Mg<sub>3</sub>HgS<sub>4</sub> (Cmmm, orthorhombic) by DFT (LDA) (remark: doubtful: it includes the strain energy of another functional's geometry) => formation energy -1.3 eV/atom
SrMgCu<sub>2</sub>Ag<sub>2</sub> (P-3m1, trigonal) by hybrid DFT (HSE06) => formation energy -0.1 eV/atom
Nb2GaC (R-3m) by AM05 => calculated band gap 0.0 eV
Hg<sub>4</sub>SiGe<sub>3</sub>Te<sub>4</sub> (P3m1, trigonal), under biaxial strain of -2.25% in the (0001) plane, other dimensions fixed by DFT (r2SCAN) => lowest optical phonon at the zone centre (negative if imaginary) 39.74 cm⁻¹
Pt<sub>2</sub>Ga<sub>2</sub>Al (P-3m1, trigonal) by PET-OMat-S (machine-learned potential) => formation energy -0.7 eV/atom
α-rhombohedral elemental boron, pressure: 2.5 GPa by DFT (r2SCAN) => lattice constant a 4.880 Å, lattice constant c 12.47 Å, density 2.511 g/cm³, mean distance to the nearest neighbour 1.715 Å, shortest distance from B to its first shell of neighbours 1.661 Å, longest distance from B to its first shell of neighbours 2.001 Å; vs experimental value: B (alpha-rhombohedral, R-3m) at ambient pressure: a = 4.909, c = 12.57 Å (single crystal, 90 K, hexagonal setting, single-crystal X-ray diffraction); B (amorphous) at ambient pressure: density = 2.3 g/cm³ (298 to 300 K)
Al<sub>4</sub>CN<sub>2</sub>O (I-42m, tetragonal), pressure: 12 GPa by TM => calculated band gap 2.0 eV
Ta4Ge3Sn (Pm) by DFT (r2SCAN) => volume 19 Å³/atom
SrCa<sub>3</sub>S<sub>4</sub> (Cmmm, orthorhombic) by DFT (PBEsol) => mean electronic relative permittivity 5.125, long-wavelength refractive index (mean over directions) 2.264
ZrVIr (Imma, orthorhombic) by DFT (PBEsol) => longitudinal speed of sound in a polycrystal 5.371 km/s, transverse speed of sound in a polycrystal 2.690 km/s, elastic Debye temperature 356.0 K
Al3NPAs (P3m1), +1% biaxial strain in the (11-20) plane, other dimensions held by HSE12 => calculated smallest direct gap 0.381 eV, energy relative to the unstrained cell 2.988 meV/atom, mean in-plane stress, positive in tension 2.670 GPa
Li<sub>2</sub>Mg<sub>2</sub>AlGaO<sub>6</sub> (C2, monoclinic) by DFT (r2SCAN) => calculated band gap 5.0 eV
HfTi<sub>3</sub>Pd<sub>2</sub> (P4mm, tetragonal) by DFT (r2SCAN) => density of states within about 0.2 eV of the Fermi level 0.630 states/eV per atom, Drude plasma energy (mean over directions) 4.248 eV, Drude plasma energy (in the basal plane) 4.595 eV, Drude plasma energy (along c) 3.449 eV, resistivity times mean free path, ρλ (mean over directions) 12.22 10⁻¹⁶ Ω m², resistivity times mean free path, ρλ (in the basal plane) 10.71 10⁻¹⁶ Ω m²
diindium selenide (Cmcm, orthorhombic) by hybrid DFT (HSE06) (remark: without LO-TO splitting) => highest zone-center phonon frequency 124 cm-1
BaCoSiO<sub>6</sub> (P312, trigonal), with the lattice vectors of BaIrSiO<sub>6</sub> by DFT (PBEsol) => calculated band gap 0.0 eV
In<sub>4</sub>NAs<sub>3</sub> (Pmm2, orthorhombic) by DFT (PBEsol) => density of states within about 0.4 eV of the Fermi level 0.075 states/eV per atom, highest zone-centre vibration of the computed cell 470.6 cm⁻¹
CaMg<sub>3</sub>Te<sub>4</sub> (Pm-3m, cubic) by TM => volume 27 Å³/atom
Ta<sub>2</sub>NiIrPt<sub>2</sub>Zn<sub>2</sub> (C222, orthorhombic), +1.6% biaxial strain parallel to (001) by DFT (r2SCAN) => calculated band gap 0.0 eV
ScNi4Cd (F-43m) by DFT (r2SCAN) => density 8.243 g/cm³, mean distance to the nearest neighbour 2.540 Å, lattice constant a 6.811 Å, mean distance from the Cd site to its 16 nearest neighbours 2.854 Å
YTiNi<sub>4</sub>Ga<sub>2</sub> (P-6m2, hexagonal), with the lattice vectors of YScNi<sub>4</sub>Ga<sub>2</sub> by SOGGA => density of states within about 0.2 eV of the Fermi level 0.759 states/eV per atom
Mn2CoSn3 (Cmmm) by DFT (r2SCAN) (remark: without LO-TO splitting) => highest zone-center phonon frequency 268 cm-1
CaNiGeSi<sub>2</sub> (I4mm, tetragonal) by DFT (PBEsol) => volume 16 Å³/atom
HfTiCu (I4mm, tetragonal) by DFT (PBEsol) => lowest optical phonon at the zone centre (negative if imaginary) 139.4 cm⁻¹, resistivity from phonons at 300 K (in the basal plane) 26.48 μΩ cm, resistivity from phonons at 300 K (along c) 35.01 μΩ cm, electron-phonon coupling constant λ 0.312, electrons' mean free path at 300 K 6.665 nm
AgAlCl<sub>3</sub>Br (P1, triclinic), with the lattice vectors of AgGaCl<sub>3</sub>Br by DFT (PBEsol) => lowest optical phonon at the zone centre (negative if imaginary) 26.52 cm⁻¹, mean electronic relative permittivity 2.930, long-wavelength refractive index (mean over directions) 1.712